DFT results

formula  space group  case  theory  remark  theoretical band-gap energy [eV]  observed
ordered Hf₀.₂₅Ti₀.₇₅O₂  C2/m, #12  uniaxially strained by +0.8% along [001]  RPBE  -  1.93  -
orthorhombic NaH₂N  -  uniaxially strained by +1.5% along [001]  HSE06@PBE  -  3.29  -
CuAu-ordered GaP₀.₅As₀.₅  -  -  WC  -  0.99  GaP0.5As0.5 (alloy, F-43m): band gap = 2.0 eV (300 K)
CsSnClI₂  P4/mmm, #123  at p = 2 GPa  r2SCAN  doubtful: the gap is so narrow that the bands may be crossed or inverted  0.12  -
Pb₄SnS₄Te  R3m, #160  uniaxially strained by +4.5% along [010]  HSE03  doubtful: the gap is so narrow that the bands may be crossed or inverted  0.13  -
Ni₃Te₂  P2₁/m, #11  -0.5% biaxial strain parallel to (001)  revPBE  -  0.00  -
ordered Mg₀.₂₅Zn₀.₇₅O  Cc, #9  -3% biaxial strain parallel to (001)  HSE06@PBE  -  3.15  Mg0.25Zn0.75O (alloy, wurtzite, P63mc): band gap = 3.8 eV (film, 300 K, optical absorption)
ordered Ga₀.₇₅Al₀.₂₅N  P3m1, #156  uniaxially strained by +1.6% along [0001]  PBEsol+D3  -  2.22  Ga0.75Al0.25N (alloy): optical gap = 4.2 eV (film, nanostructure, 10 K, approximate absorption edge, waveguide layer in GaN quantum dot heterostructure, photoluminescence excitation)
ordered In₀.₁₂₅Ga₀.₇₅Al₀.₁₂₅N  P4̄2m, #111  -  HSE06@PBE  -  2.55  -
HfNiGe₂  Pmc2₁, #26  +1.5% biaxial strain parallel to (001)  PBE  -  0.00  -
tetragonal BaTiO₃  -  -0.75% biaxial strain parallel to (100)  HSEsol  -  3.26  unstrained BaTiO3 (tetragonal, P4mm): band gap = 3.2 eV
Lu₃ScAg₄  Im3̄m, #229  -  PBEsol  -  0.00  -